Simulation summary

| crystal | space group | system | method | ΔH_f [eV atom⁻¹] | observed |
|---|---|---|---|---|---|
| SnZnF6 | Pn-3 | - | r2SCAN | -2.68 | - |
| tetragonal MnCuAs | P4/nmm | - | r2SCAN | -0.24 | - |
| Ni2LaB2 | I4/mmm | - | r2SCAN | -0.40 | - |
| GaNaSiTe4 | I-4 | - | r2SCAN+rVV10 | -0.43 | - |
| CuS | F-43m | - | r2SCAN | -0.28 | CuS (hexagonal, P63/mmc): formation enthalpy -53 kJ/mol |
| CuPdFe2Sb2 | Pmma | - | r2SCAN | -0.06 | - |
| V3AsN | Cmcm | - | r2SCAN | -0.86 | - |
| Li3(SO4)Br | P4/nmm | - | r2SCAN | -1.91 | - |
| ThCeO4 | R-3m | - | r2SCAN+rVV10 | -3.91 | - |
| Os2Ir2Pt | R-3m | - | PBEsol | 0.09 | - |
| NdPO4 | C222 | - | PBEsol | -3.02 | NdPO4 (monazite, P21/c): formation enthalpy -1965 kJ/mol, or -3.394 eV/atom (powder, 298.15 K, high temperature drop solution calorimetry) |
| MoSi2-type Ni2Ta | - | - | PBE | -0.34 | - |
| RhGaCl6 | R-3 | treated as non-magnetic | r2SCAN | -0.94 | - |
| β-AlGaO3 | - | - | r2SCAN | -2.69 | - |
| YSbF8 | P-1 | - | r2SCAN+rVV10 | -3.16 | - |
| α-V2Zn2O7 | C2/c | - | r2SCAN | -2.24 | - |
| K4BeP2 | R-3m | - | r2SCAN+rVV10 | -0.51 | - |
| Sn2GaPt2 | P63/mmc | - | r2SCAN | -0.48 | - |
| beta-AgI | - | - | r2SCAN+rVV10 | -0.25 | formation enthalpy -62 kJ/mol (at 298 K, from a thermochemical table) |
| HgBaO2 | R-3m | - | r2SCAN | -1.78 | - |
| BiCaO2Cl | P21/m | - | r2SCAN+rVV10 | -2.29 | - |
| KAg3Br4 | Pm-3m | - | r2SCAN+rVV10 | -0.75 | - |
| Ru2La3Ca | P6/mmm | - | r2SCAN | -0.12 | - |
| Th2La3C3 | R-3m | - | r2SCAN+rVV10 | -0.27 | - |
| NiNdBN | P4/nmm | - | r2SCAN | -1.07 | - |
| SnLi2PoO6 | R3 | - | r2SCAN+rVV10 | -1.58 | - |
| MgCl2O8 | P21/c | - | r2SCAN | -0.53 | formation enthalpy -135.97 kcal/mol (298 K) |
| Hf2CoGa8 | P4/mmm | - | BEEF-vdW | -0.31 | - |
| ThNF | R-3m | - | vdW-DF3-opt2 | -3.01 | - |
| palmierite-type Ba3P2O8 | - | - | r2SCAN | -3.15 | formation enthalpy -992 kcal/mol, or -3.31 eV/atom (298 K) |
| NiReZr2 | Fm-3m | - | r2SCAN+rVV10 | -0.32 | - |
| RhLaSi | P4/nmm | - | PBE | -0.94 | - |